r2SCAN+D4 run on monoclinic TaSbO4 (C2/c) finished: share of Sb s in the valence edge = 22 %
HSEsol run on hexagonal Be7Se4S3 (P6_3) finished: calculated least direct gap = 4.50 eV, density = 3.62 g/cm³, energy above competing phases = 16 meV/atom
DFT (r2SCAN) run on tetragonal Eu3Lu3O2N4 (P4/mmm) finished: density = 10.10 g/cm³, cohesive energy = 5.90 eV/atom, states at Fermi level = 0.68 per eV per atom
DFT (r2SCAN) run on YbBCO (Ba2YbCu3O7) (remark: the magnetic order is undecided) finished: net magnetic moment = 0.07 μB/atom
r2SCAN+U run on Li2MnCrO4 (C2/c) finished: density = 4.29 g/cm³, energy above competing phases = 18 meV/atom
linear response in PBEsol run on La3Al (Pm-3m) finished: electron-phonon coupling λ = 1.64; vs observed: electron–phonon coupling constant 0.88 (single crystal, by McMillan's formula, McMillan equation)
r2SCAN+rVV10 run on triclinic CuSe2Cl6 (P-1) finished: calculated band gap = 0.67 eV
r2SCAN+rVV10 run on monoclinic cesium sodium nickel oxide Cs2NaNiO4 (P2_1/m) finished: density = 4.57 g/cm³, energy above competing phases = 76 meV/atom, cohesive energy = 3.64 eV/atom
hybrid DFT (HSE06) run on monoclinic LaSn2IBr6 (P2_1) finished: calculated band gap = 3.57 eV
DFT (r2SCAN) run on hexagonal LiBa4AsSe3 (P6_3/mmc) finished: formation energy = -1.99 eV/atom
DFT (r2SCAN) run on MgNiSi (Imma), no spin finished: bulk modulus = 133 GPa
r2SCAN+U+rVV10 run on Li3GeVO5 (C2/m) finished: calculated least direct gap = 1.43 eV